DFT results

Q: What does DFT-LDA give for an O_Cl center in SC16 CuCl (1 in 16)?
A: The a is 6.291 Å, the average of the 4 shortest interatomic distances from the doping site is 1.915 Å and the volume change per atom is -2.411 %.

In the lab, IrSi (Pnma) shows a work function of 5.08 eV (photoemission in UHV).
Q: What does GGA-PBEsol give for the (100) surface of MnP-type IrSi (Pnma) (8.3 Å film)?
A: The WF is 5.08 eV.

Q: What does r²SCAN give for the (001) facet of PtCu4 (Immm) (13.2 Å film)?
A: The WF is 4.26 eV.

Task: estimate the r²SCAN result for the (001) facet of PtSn4 (Ccce) (13.1 Å film) (remark: doubtful: it includes the strain energy of another functional's geometry).
Answer: surface formation energy 0.63 J m-2

Q: What does DFT-LDA give for BaSrTi2O6 (Fm-3m)?
A: The average electron effective mass is 0.53 m0.

Q: What does PET-MAD-S 1.6 (machine-learned potential) give for a B_i[0] center in WC-type NbN (36-atom cell, N-rich)?
A: The E_form is 3.85 eV.

Task: estimate the GGA-PBE result for a V_Sr[0] center in SrCu4As2 (R-3m) (28-atom cell, from the pure elements).
Answer: E_form 2.59 eV

Task: estimate the SCAN result for Ta5NbN6 (Pmm2).
Answer: DOS near EF (about ±0.4 eV) 0.057 states/eV per atom

Q: What does GGA-PBE give for the (110) facet of Ta2V (I4/mmm) (4.5 Å film)?
A: The WF is 4.71 eV.

Experimentally, PbTe (Fm-3m) has an electron affinity of 4.6 eV (photoemission).
Q: What does GGA-PBE give for the (001) surface of rock-salt PbTe (Fm-3m) (9.6 Å film)?
A: The EA is 3.68 eV.

Experiment gives Bi2Te3 (R-3m) an ionisation energy of 5.3 eV (photoemission threshold).
Q: What does r2SCAN+D3(BJ) give for a 2D sheet of Bi2Te3 (R-3m) (3 layers)?
A: The ionization potential (IP) is 5.01 eV.

Q: What does PW91 give for Hf2GeSiO8 (I-4) (remark: doubtful: it includes the strain energy of another functional's geometry)?
A: The heat of formation is -2.94 eV/atom.